| Crystal | Space group | Case | Functional | Remark | Result | experimental value |
|---|---|---|---|---|---|---|
| orthorhombic thorium tritelluride | #63 | - | r2SCAN+rVV10 | - | ρ 8.01 g/cm3; E_compound − E_competing phases 46 meV per atom; crystal binding energy relative to isolated atoms 4.56 eV atom⁻¹; DOS at the Fermi level 0.30 per eV per atom | ThTe3 (monoclinic, P21/m): density = 7.44 g/cm³ (X-ray) |
| monoclinic ClHSi | #11 | - | rev-vdW-DF2 | - | ρ 1.75 g/cm3; E_compound − E_competing phases 69 meV per atom | - |
| monoclinic BiNbO5Pt | #6 | - | perturbation theory for the dielectric response (r2SCAN) | - | clamped-ion dielectric constant ε∞ for polaron modeling 6.83 | - |
| monoclinic PaPt2Th | #14 | - | r2SCAN | - | formation energy per atom -1.11 eV atom⁻¹ | - |
| trigonal In3Pd2 | #164 | - | PBEsol | - | net spin moment 0.00 Bohr magnetons per atom | - |
| monoclinic Cr2NiS2Se2 | #12 | - | r2SCAN | - | largest principal effective mass of holes 1.35 m_0; vertical energy spacing from the valence band edge to the next band below 0.11 eV; smallest splitting between the lowest and next conduction bands near the conduction band minimum 0.11 eV; minimum VB1–VB2 splitting over states near the VBM 0.05 eV | - |
| cubic CLuRh3 | #221 | - | r2SCAN | - | mean atomic volume 14.0 Å3/atom | - |
| B2 ruthenium aluminide | #221 | - | r2SCAN | - | mean atomic volume 13.3 Å3/atom | volume = 13.39 Å³/atom (diffraction) |
| cubic BiLiNa2 | #225 | temperature: 300 | PET-OMAD, anharmonic (SCPH) (on a structure that the potential relaxed and DFT didn't) | - | static ω_min in the supercell (SCPH, ML potential, T = 300 K) -21 cm^-1; static frequency of the softest cell-doubling mode at 300 K (SCPH, machine-learned potential) -21 cm^-1; static frequency of the lowest Γ-point optical phonon, if polar, at 300 K from SCPH with a machine-learned potential 93 cm^-1; anharmonicity metric σA (MLFF-based SCPH, T = 300 K) 0.58; onset temperature of phonon stability (SCPH, ML potential) 830 K | - |
| monoclinic CuOS2SbSr | #11 | - | r2SCAN+rVV10 | - | mean atomic volume 18.9 Å3/atom | - |
| YCuSi | P-6m2 | - | r2SCAN | - | ρ(300 K) for 8 nm × 8 nm wire from r2SCAN 35.2 μΩ cm | - |
| orthorhombic AsIrSn | #31 | - | r2SCAN | - | net spin moment 0.00 Bohr magnetons per atom | - |
| rhombohedral germanium telluride | #166 | - | r2SCAN+rVV10 | - | net spin moment 0.00 Bohr magnetons per atom | - |
| hexagonal lithium oxide | #194 | - | r2SCAN | - | mean atomic volume 7.6 Å3/atom | Li2O (Fm-3m): volume = 8.26 Å³/atom (diffraction) |
| trigonal B7W2 | #150 | - | r2SCAN | - | ρ 9.41 g/cm3; E_compound − E_competing phases 256 meV per atom; crystal binding energy relative to isolated atoms 6.61 eV atom⁻¹; DOS at the Fermi level 0.19 per eV per atom | - |
| HfAlB4 | P6/mmm | - | r2SCAN | - | mean atomic volume 9.2 Å3/atom | - |
| rhombohedral CaP2Sn2 | #166 | - | r2SCAN | - | net spin moment 0.00 Bohr magnetons per atom | - |
| trigonal potassium aluminum sulfate | #147 | - | HSE06 | - | theoretical Eg (direct) 8.26 eV | - |
| cubic AlCl6Cs2Na | #225 | - | r2SCAN+U | - | net spin moment 0.00 Bohr magnetons per atom | - |
| CsNi2CoO6 | P-31m | - | r2SCAN+U | - | formation energy per atom -1.16 eV atom⁻¹ | - |
| orthorhombic CuLiO | #67 | - | r2SCAN | - | electron effective mass 0.54 m_0 | - |
| Ga2TeSe4 | I4/m | - | r2SCAN+rVV10 | - | mean atomic volume 25.8 Å3/atom | - |
| orthorhombic AgAs2Pr | #62 | - | PBEsol, at 300 K with vibrations | - | finite-temperature volume V at 300 K (DFT-PBEsol, vibrations included) 21.57 Å3/atom | volume = 21.57 Å³/atom (diffraction) |
| tetragonal InTeY | #129 | - | r2SCAN+rVV10 | - | formation energy per atom -1.03 eV atom⁻¹ | - |
| Ta2TcSbS6 | Amm2 | - | optB86b-vdW | - | net spin moment 0.00 Bohr magnetons per atom | - |
| Sb2Se2ICl | Pmn21 | - | HSE06 | - | theoretical Eg (direct) 2.22 eV | - |
| orthorhombic F7K2V | #67 | - | r2SCAN+rVV10 | - | ρ 2.86 g/cm3; E_compound − E_competing phases 30 meV per atom; crystal binding energy relative to isolated atoms 4.36 eV atom⁻¹ | - |
| trigonal bismuth selenide | #164 | - | r2SCAN+rVV10 | - | formation energy per atom -0.43 eV atom⁻¹ | Bi2Se3 (R-3m): formation enthalpy = -33.5 kcal/mol (298 K, high-temperature calorimetry) |
| MgPd2Al | Fm-3m | - | phonons alone in PBEsol, at 300 K | - | electron mean free path λ (300 K) 17.6 nm | - |
| orthorhombic Ce2HN3Ru | #71 | - | r2SCAN | the magnetic order is undecided | net spin moment 0.05 Bohr magnetons per atom | - |
| rhombohedral I2PbSn | #166 | - | HSE06 | - | theoretical energy gap 0.00 eV | - |
| double perovskite barium indium tantalate | - | - | r2SCAN | - | ion-clamped dielectric constant 4.34; lowest optical phonon frequency ω_opt(Γ) 68 cm^-1; highest optical phonon frequency for q → 0 including the nonanalytic term 817 cm^-1; mean polar phonon frequency 160 cm^-1 | - |